DFT (r2SCAN) gives RbLiZnS2 (No. 119) a calculated minimum vertical band gap of 3.146 eV.
hybrid DFT (HSE06) predicts that LiBaScP2 (No. 119) has a calculated minimum vertical band gap of 1.698 eV and a harmonic mean of the directional hole effective masses of 0.634 m₀.
HISS predicts that InTaO4 (No. 65) (+1.5% shear strain between [010] and [100]) has a calculated minimum vertical band gap of 4.981 eV.
hybrid DFT (HSE06) gives M'-type LuTaO4 (-1.2% biaxial strain in the (100) plane) a calculated minimum vertical band gap of 6.059 eV.
DFT (PBEsol) predicts that Al2S2IBr (No. 8) (+1.2% shear strain between [010] and [100]) has a calculated minimum vertical band gap of 1.761 eV.
hybrid DFT (HSE06) predicts that MgY2SiO6 (No. 148) has a calculated minimum vertical band gap of 6.978 eV.
HISS predicts that In3AlPAs3 (No. 160) (+3% uniaxial strain along [1-100]) has a calculated minimum vertical band gap of 1.328 eV, an E(ε) − E(0) of 7.249 meV/atom and a uniaxial normal stress (compression negative) of 3.016 GPa.
PBEsol+U predicts that Ca2Sb2O7 (No. 2) has a calculated minimum vertical band gap of 2.339 eV.
DD-r2SCANH gives HfSn3O8 (P-4m2) a calculated minimum vertical band gap of 5.478 eV.
hybrid DFT (HSE06) gives Na2Pd3Se4 (No. 69) a calculated minimum vertical band gap of 1.282 eV.
r2SCAN0 gives BiScS3 (P21/m) (on the lattice of BiInS3) a calculated minimum vertical band gap of 3.114 eV.
hybrid DFT (HSE06) predicts that SrLaAuSTe2 (No. 63) (+1.6% biaxial strain in the (001) plane, other dimensions held) has a calculated minimum vertical band gap of 1.447 eV.
MN15-L predicts that MgPb2SnSe4 (No. 12) (at 3 GPa) has a calculated minimum vertical band gap of 0.599 eV.
GW (G₀W₀@HSE06) gives La2ZnNiO6 (No. 148) a calculated minimum vertical band gap of 3.268 eV.
AM05+U gives Cd2MgHg2ZnS6 (No. 8) (-3% biaxial strain in the (001) plane, other dimensions held) a calculated minimum vertical band gap of 0.993 eV.
DFT (PBEsol) gives K3P (P63/mmc) a calculated minimum vertical band gap of 0.354 eV.
mTASK predicts that In2AlPSb2 (No. 8) (at 4 GPa) has a calculated minimum vertical band gap of 1.558 eV.
hybrid DFT (HSE06) gives CsPdBr3 (No. 12) (+1.5% biaxial strain in the (100) plane) a calculated minimum vertical band gap of 2.605 eV.
hybrid DFT (HSE06) gives 2H-ScCuO2 (No. 194) (at 5 GPa) a calculated minimum vertical band gap of 3.872 eV. Measurements on ScCuO2 (3-layer polytype, R-3m) at ambient pressure find an optical gap of 3.88 eV (powder, UV-vis absorption spectra).
GW (G₀W₀@r2SCAN) predicts that RbGeH3 (No. 160) (on the lattice of CsGeH3) has a calculated minimum vertical band gap of 3.539 eV.
DSH gives Li3TaS3Te (No. 160) a calculated minimum vertical band gap of 4.990 eV.
DFT (r2SCAN) gives ZnPb2Se3 (No. 164) (remark: doubtful: the gap is so narrow that the bands may be crossed or inverted) a calculated minimum vertical band gap of 0.608 eV.
HSE12 predicts that V2MoO8 (No. 35) (+2% biaxial strain in the (001) plane, other dimensions held) has a calculated minimum vertical band gap of 2.972 eV.
AM05 gives HgZn2CdSSe3 (No. 8) (+0.75% biaxial strain in the (001) plane) a calculated minimum vertical band gap of 0.533 eV.
vdW-DF gives Ba3SrTa2S9 (P-3m1) a calculated minimum vertical band gap of 0.709 eV.
HISS gives Mg2HfTiO6 (R3) a calculated minimum vertical band gap of 6.338 eV.
B3LYP predicts that CsRbAuSb (No. 11) (on the lattice of CsRbAgSb) has a calculated minimum vertical band gap of 1.980 eV.
evGW0@r2SCAN predicts that orthorhombic Sb2Se3 (No. 62) (-2% biaxial strain in the (010) plane) has a calculated minimum vertical band gap of 1.363 eV. Measurements on unstrained Sb2Se3 (orthorhombic, Pnma) find a smallest direct gap of 1.17 eV (298 K).
DFT (r2SCAN) predicts that Hg3PClI2 (No. 6) has a calculated minimum vertical band gap of 1.175 eV.
HSEsol predicts that MgCd2Zn2S5 (No. 44) (-1% biaxial strain in the (001) plane) has a calculated minimum vertical band gap of 2.705 eV, an E(ε) − E(0) of 0.939 meV/atom and an average in-plane stress (tensile positive) of -0.696 GPa.
hybrid DFT (HSE06) gives AgCuZnTiSe4 (I-4) a calculated minimum vertical band gap of 2.143 eV and a harmonic mean of the directional hole effective masses of 0.924 m₀.
hybrid DFT (HSE06) gives chalcopyrite MgSiAs2 (+0.8% biaxial strain in the (100) plane) a calculated minimum vertical band gap of 1.892 eV. When unstrained MgSiAs2 (I-42d) is measured, the band gap is 1.83 eV.